DFT results

When the point defect V_{Zr} (q = 0) in hafnium zirconium nitride (Hf₃Zr₂N₅) in R-3m (vs. pure elements, 30 atoms/cell) is calculated with GGA-PBEsol, the formation energy E_f is 2.96 eV. We ran GGA-PBE on the (11-20) face of HfTa intermetallic in R-3m (9.1 Å thick layer) (remark: doubtful: it includes the strain energy of another functional's geometry) and found that its surface energy per unit area is 2.03 J/m². When tantalum metal in Pm-3n is calculated with EAM (force field), the V/N is 18.3 Å³ per atom. When Ta (P-421m) is measured, the volume is 18.44 Å³/atom (295 K, diffraction). When a (101)-oriented indium monotelluride surface in I4/mcm (5.4 Å thick layer) is calculated with GGA-PBE, the conduction band minimum below the vacuum level is 4.06 eV. We ran GGA-PBEsol on Mg substituting for Ag in hcp Ag in P63/mmc (1 in 36) and found that its unit-cell parameter a is 2.864 Å, its c-axis lattice parameter is 4.709 Å, its average distance from the dopant site to its 12 nearest neighbors is 2.868 Å and its lattice volume change on a per-atom basis is 0.114 %. We ran PET-OMat-S+D3(BJ) (machine-learned potential) on the point defect V_{S} (q = 0) (site 3 of 3) in Mo₄S₃Se₄Te in Pm (vs. pure elements, 24 atoms/cell) and found that its formation energy E_f is 3.73 eV. When the (010) face of cobalt nickel boride (CoNiB) in Ima2 (9.8 Å thick layer) is calculated with GGA-PBEsol, the workfunction is 4.39 eV. We ran r²SCAN on TlBS₃ in P2₁/c and found that its unit-cell parameter a is 6.945 Å, its lattice constant b is 11.91 Å, its c-axis lattice parameter is 5.791 Å, its mass per unit volume is 4.706 g cm⁻³, its average nearest-neighbour interatomic distance is 2.169 Å and its conventional unit cell angle β is 113.5 degrees. When TlBS3 (P21/c) is measured, a = 6.874, b = 11.739, c = 5.775 Å (X-ray diffraction, on the paper's own axes). We ran r²SCAN on a neutral Sn vacancy in SnSiGe2 in R3m (28-atom cell, from the pure elements) (remark: doubtful: it includes the strain energy of another functional's geometry) and found that its formation energy E_f is 2.79 eV. We ran HSEsol on a (10-10)-oriented wurtzite indium(III) nitride surface in P6₃mc (9.2 Å thick layer) and found that its calculated energy band gap is 0.97 eV. Experiment gives bulk InN (wurtzite, P63mc) a band gap of 0.7 eV (298 K, approximate). We ran GGA-PBEsol on an ultrathin sheet of HfSSe in P3m1 (1 monolayer) and found that its VBM depth below vacuum is 5.71 eV. When the point defect F_{O} (next to 3 Mg and 2 Zn) in magnesium zinc oxide (MgZnO₂) in P-6m2 (1/16 substitution) is calculated with DFT-LDA (remark: doubtful: it includes the strain energy of another functional's geometry), the substitution energy is 0.66 eV.